With RPBE, we obtain for the (001) surface of Mn2FeGe3 [Cmmm] a ΔE_H (RPBE) of -0.75 eV, a ΔE_N (RPBE) of -0.57 eV and a hydrogen adsorption energy minus nitrogen adsorption energy calculated with the RPBE functional of -0.188 eV.
Calculations on the neutral V_{Cd} defect in Cd2Nb2O7 [Fd-3m] (Cd-rich) with r²SCAN yield an E_form of 5.22 eV.
Calculations on ZrPd2Al5 [I4/mmm] with r²SCAN yield an average volume per atom of 15.8 Å³ per atom.
Calculations on CdAlBiTe [Pmn21] with HSE yield a calculated min. direct gap of 0.78 eV and a calculated Eg (with SOC) of 0.33 eV.
Calculations on ordered CdSn0.5Ge0.5N2 [Pmn21] with HSE yield a HSE06 bulk modulus of 148 GPa, a G_HSE06 of 64 GPa and a Young's modulus calculated with HSE06 of 168 GPa.
With r²SCAN+rVV10, we obtain for CdBeO2 [I-42d] a density ρ of 6.21 g/cc, a ΔE vs. competing phases of 112 meV per atom and an E_coh of 4.78 eV per atom.
With r²SCAN, we obtain for the (11-22) surface of HfZr [P-6m2] a surface energy of 2.04 J/m2.
With r²SCAN+rVV10, we obtain for the Y12Sn5S28(100) surface [P1] a surface energy of 0.69 J/m2.
With r²SCAN+rVV10, we obtain for the Ag5Cd3(111) surface [C2/m] a WF of 4.33 eV.
With r²SCAN, we obtain for Tb3Ni6Ge2 [Im-3m] a bulk modulus of 122 GPa.
Calculations on Ti32N31 [Pm-3m] (no spin) with r²SCAN yield a density ρ of 5.38 g/cc, an E_coh of 6.66 eV per atom and an electronic density of states at the Fermi level N(EF) of 0.428 per eV per atom.
With r²SCAN, we obtain for the MnP-type IrSi(011) surface [Pnma] a WF of 4.82 eV. When IrSi (Pnma) is measured, the work function is 5.08 eV (photoemission in UHV).